Simulation summary

Experimentally, HgSe (F-43m) has a volume of 27.98 Å³/atom (diffraction).
Task: estimate the r2SCAN meta-GGA result for cinnabar-type mercury selenide (P3$_{2}$21, #154).
Answer: atomic volume 27.9 Å³ per atom